DFT results

C4H9NO2Se (P-1) by r²SCAN+D3(BJ) -> a 5.181 Å, b-axis length 5.463 Å, c 11.47 Å, ρ 2.011 g/cm^3, mean NN distance 1.152 Å, smallest first-neighbour distance of selenium 1.468 Å
NiAs-type TiTe (P63/mmc), at 4.5 GPa by r2SCAN meta-GGA -> a 3.627 Å, c 7.149 Å, ρ 7.156 g/cm^3, mean NN distance 2.753 Å, smallest first-neighbour distance of titanium 2.753 Å, maximum distance from Ti to its first-shell neighbors 2.753 Å [measured: TiTe (hexagonal, P63/mmc) at ambient pressure: a = 3.842, c = 6.403 Å]
HfCrRuAl (F-43m) by r2SCAN meta-GGA -> a 6.278 Å, ρ 9.624 g/cm^3, mean NN distance 2.718 Å, smallest first-neighbour distance of ruthenium 2.718 Å, maximum distance from Ru to its first-shell neighbors 2.718 Å
BaNiC2O6 (R-3m) by r2SCAN meta-GGA (remark: not the ground state) -> a 5.001 Å, c 16.64 Å, ρ 4.367 g/cm^3, mean NN distance 1.525 Å
rock-salt cadmium monosulfide (Fm-3m), +2.4% biaxial strain in the (111) plane by HSE06 hybrid DFT -> a 5.510 Å, ρ 5.745 g/cm^3, mean NN distance 2.755 Å, smallest first-neighbour distance of sulfur 2.755 Å, maximum distance from S to its first-shell neighbors 2.755 Å, strain along the (111) plane normal -2.077 % [measured: unstrained CdS (Fm-3m): a = 5.464 Å (powder); unstrained CdS (hexagonal, P63mc): density = 4.82 g/cm³ (298 K)]
GeSb2S4 (R3m), +0.8% biaxial strain in the (0001) plane by rev-vdW-DF2 -> a 3.893 Å, c 37.40 Å, ρ 4.509 g/cm^3, mean NN distance 2.668 Å, smallest first-neighbour distance of sulfur 2.536 Å, maximum distance from S to its first-shell neighbors 2.922 Å
In4Ga3P5Bi2 (R3m) by r2SCAN meta-GGA -> a 3.818 Å, c 72.43 Å, ρ 6.761 g/cm^3, mean NN distance 2.686 Å
Ti2FeAuCo2Al2 (P-4m2) by GGA-PBEsol -> a 4.010 Å, c 6.466 Å, ρ 8.313 g/cm^3, mean NN distance 2.524 Å, smallest first-neighbour distance of aluminum 2.518 Å, maximum distance from Al to its first-shell neighbors 2.970 Å
Gd8Hf2CuSb5 (I422) by PBE+U -> a 11.95 Å, c 5.883 Å
Ti4Ru2NiAl9 (P4mm) by r2SCAN meta-GGA -> a 3.902 Å, c 15.50 Å, ρ 4.892 g/cm^3, mean NN distance 2.676 Å
Pt3NiZn (Cmcm), spins ferromagnetic by r2SCAN meta-GGA -> a 3.905 Å, b-axis length 18.33 Å, c 3.915 Å, ρ 16.82 g/cm^3, mean NN distance 2.630 Å
Mg2PbZnTe4 (Pm), +0.5% uniaxial strain along [100] by r2SCAN meta-GGA -> a 7.652 Å, b-axis length 4.525 Å, c 8.709 Å, ρ 5.051 g/cm^3, mean NN distance 2.755 Å, smallest first-neighbour distance of magnesium 2.784 Å
Sc2InGa2N5 (P-1) by r2SCAN meta-GGA -> a 5.410 Å, b-axis length 5.471 Å, c 8.238 Å, ρ 6.258 g/cm^3, mean NN distance 2.146 Å
NbW3Se8 (Pmm2) by r²SCAN+D3(BJ) -> a 3.339 Å, b-axis length 12.94 Å, c 5.786 Å, ρ 8.474 g/cm^3, mean NN distance 2.537 Å
ZrVW (Imma), +2.4% uniaxial strain along [001] by r2SCAN meta-GGA -> a 5.242 Å, b-axis length 5.271 Å, c 7.638 Å, ρ 10.26 g/cm^3, mean NN distance 2.780 Å, smallest first-neighbour distance of vanadium 2.635 Å
LuAgS2 (I41md), at 3 GPa by HSE06 hybrid DFT -> a 5.306 Å, c 11.63 Å, ρ 7.040 g/cm^3, mean NN distance 2.650 Å, smallest first-neighbour distance of lutetium 2.642 Å, maximum distance from Lu to its first-shell neighbors 2.683 Å
sulfurous anhydride (SO2) (Aea2), at 1 GPa by HSE06+D3 -> a 5.918 Å, b-axis length 5.782 Å, c 5.996 Å, ρ 2.074 g/cm^3, mean NN distance 1.423 Å, smallest first-neighbour distance of sulfur 1.423 Å [measured: SO2 (Aea2): a = 6.07, b = 5.94, c = 6.14 Å (143 K, diffraction, on the paper's own axes); SO2 (phase not stated) at ambient pressure: density = 1.9 g/cm³]
GST-124 (GeSb2Te4) (I-4m2) by r2SCAN meta-GGA -> a 6.080 Å, c 12.04 Å, ρ 6.165 g/cm^3, mean NN distance 3.009 Å [measured: GeSb2Te4 (stable, layered, R-3m): density = 6.467 g/cm³ (calculated from lattice parameters)]
Ba2NbIrO6 (Fm-3m) by GGA-PBEsol -> a 8.068 Å, ρ 8.294 g/cm^3, mean NN distance 2.168 Å
Al2SeSCl2 (Pm), -2.4% uniaxial strain along [010] by HSE06+D3 -> a 6.428 Å, b-axis length 3.614 Å, c 6.448 Å, ρ 2.615 g/cm^3, mean NN distance 2.168 Å, smallest first-neighbour distance of sulfur 2.297 Å
Ga2AlAs3 (Cmc21), -1.5% uniaxial strain along [100] by HSE06 hybrid DFT -> a 3.945 Å, b-axis length 20.88 Å, c 6.601 Å, ρ 4.778 g/cm^3, mean NN distance 2.443 Å, smallest first-neighbour distance of arsenic 2.440 Å
ScAg2O4 (I41/a), -1.5% uniaxial strain along [001] by r2SCAN meta-GGA -> a 5.771 Å, c 9.665 Å, ρ 6.699 g/cm^3, mean NN distance 2.091 Å, smallest first-neighbour distance of oxygen 2.067 Å, maximum distance from O to its first-shell neighbors 2.302 Å
stannite CZGeSe (I-42m), +1.5% biaxial strain in the (110) plane by r2SCAN meta-GGA -> a 5.590 Å, c 11.36 Å, ρ 5.438 g/cm^3, mean NN distance 2.419 Å, smallest first-neighbour distance of selenium 2.408 Å, maximum distance from Se to its first-shell neighbors 2.503 Å [measured: unstrained Cu2ZnGeSe4 (stannite, I-42m): a = 5.61, c = 11.047 Å (300 K); unstrained Cu2ZnGeSe4 (tetragonal stannite, I-42m): density = 5.54 g/cm³ (calculated from X-ray cell)]
copper(I) dicyanamide (CuC2N3) (Cmcm), -2% uniaxial strain along [001] by HSE06+D3 -> a 3.589 Å, b-axis length 6.306 Å, c 15.32 Å, ρ 2.482 g/cm^3, mean NN distance 1.290 Å, smallest first-neighbour distance of copper 1.808 Å [measured: CuC2N3 (Cmcm): a = 3.563, b = 6.111, c = 15.259 Å (293 K, powder X-ray diffraction, on the paper's own axes)]